Calculated properties

| Crystal | Space group | System | measured | Functional | Calculated band gap E_g [eV] |
|---|---|---|---|---|---|
| Cd₆S₃Se₂Te | P4/mmm, No. 123 | pressurized to 2 GPa | - | WC | 0.00 |
| Ta₂MgO₆ | P4₂/mnm, No. 136 | [001] axis strained uniaxially by +2.4% | unstrained Ta2MgO6 (P42/mnm): band gap 4.28 eV (absorption edge in optical transmission) | HSE06@PBE | 4.80 |
| ordered Li₀.₅Na₀.₅TaO₃ | R3, No. 146 | - | - | HSE03 | 4.50 |
| ordered Cr₂Ga₀.₅Al₀.₅B₂ | Cmmm, No. 65 | - | - | WC | 0.00 |
| ReWSeTe₃ | P3m1, No. 156 | - | - | MS2 | 0.00 |
| Hf₃CN₂ | P-3m1, No. 164 | - | - | PBE | 0.00 |
| ordered W₀.₇₅Mo₀.₂₅O₃ | Pmm2, No. 25 | under biaxial strain of +1.5% in the (100) plane | - | PBEsol | 0.30 |
| Al₃P₂As | P3m1, No. 156 | using the Ga₃P₂As cell parameters | - | HSE06 | 2.04 |
| HfO₂ | Pca2₁, No. 29 | under biaxial strain of -0.75% in the (001) plane | unstrained HfO2 (amorphous): band gap 5.7 eV (electron energy loss spectroscopy) | PBE | 4.50 |
| CdHgTe2 | P3m1 | +1.2% uniaxial strain along [1-100] | - | PBE | 0.00 |
| wurtzite CdSe | P63mc | at 6 GPa | CdSe (hexagonal, P63mc) at ambient pressure: band gap 1.7 eV | r2SCAN0 | 2.92 |
| GaS | R-3m | - | GaS (3-layer polytype, R-3m): band gap 2.55 eV (film, room-temperature photoluminescence) | HSE06@PBE | 2.24 |
| SnGeS4 | - | sheet, +1% uniaxial strain in its plane, at right angles to a shortest lattice vector | - | MS2 | 1.24 |
| YCl | - | sheet | - | rSCAN | 0.00 |
| Bi₂Ag | P6/mmm, No. 191 | - | Bi2Ag (phase not stated): band gap 0 eV (a metal, no gap) | WC | 0.00 |
| hexagonal Y₂O₃ | P-3m1, No. 164 | (0001) biaxial strain, ε_∥ = +1%, ε_⊥ = 0 | unstrained Y2O3 (cubic, Ia-3): band gap 5.6 eV | PBEsol | 4.00 |